Computed values

HSE06 predicts that orthorhombic Mg₂InPN₄ in #31 has a volume of 12 Å³ per atom.
r2SCAN predicts that MgNi4As2 in P42/mnm has a volume of 13 Å³ per atom.
r2SCAN predicts that tetragonal ZrSnTe in #129 has a volume of 25 Å³ per atom.
r2SCANh predicts that NaGaGe2O6 in C2/c has a volume of 11 Å³ per atom. Experiment gives it a volume of 11.46 Å³/atom (293 K, diffraction).